DFT (r2SCAN) run on Al3CoV12 (Pmmm) finished: mean atomic volume = 13 A^3/atom
DFT (r2SCAN) run on MgCoSi2 (Cmcm) finished: mean atomic volume = 14 A^3/atom
DFT (r2SCAN) run on Ba4Te2I3 (P-3m1) finished: mean atomic volume = 47 A^3/atom
DFT (r2SCAN) run on ScBi2O6 (P321) finished: mean atomic volume = 13 A^3/atom
DFT (r2SCAN) run on Be16NiTa2 (R3m) finished: mean atomic volume = 9 A^3/atom
DFT (r2SCAN) run on Al3FeMn2 (P4/mmm), no spin finished: mean atomic volume = 12 A^3/atom
DFT (r2SCAN) run on Ni6WNb (P4/mmm) finished: mean atomic volume = 12 A^3/atom
DFT (r2SCAN) run on SnTiY2O7 (Imma) finished: mean atomic volume = 12 A^3/atom
DFT (r2SCAN) run on Y2Si (Cmcm) finished: mean atomic volume = 26 A^3/atom
DFT (r2SCAN) run on YZr4N4 (C2/m) finished: mean atomic volume = 14 A^3/atom
DFT (r2SCAN) run on TcSi (P213) finished: mean atomic volume = 13 A^3/atom
r2SCAN+rVV10 run on LaCaI5 (Cmcm) finished: mean atomic volume = 41 A^3/atom
r2SCAN+rVV10 run on AlGaN2 (P3m1) finished: mean atomic volume = 11 A^3/atom
DFT (r2SCAN) run on wurtzite InSb finished: mean atomic volume = 35 A^3/atom [experiment: InSb (F-43m): volume = 33.85 Å³/atom (diffraction)]
DFT (r2SCAN) run on GaInAg2Se4 (I-4) finished: mean atomic volume = 26 A^3/atom
DFT (r2SCAN) run on Sn2Sr3Li2 (Immm) finished: mean atomic volume = 35 A^3/atom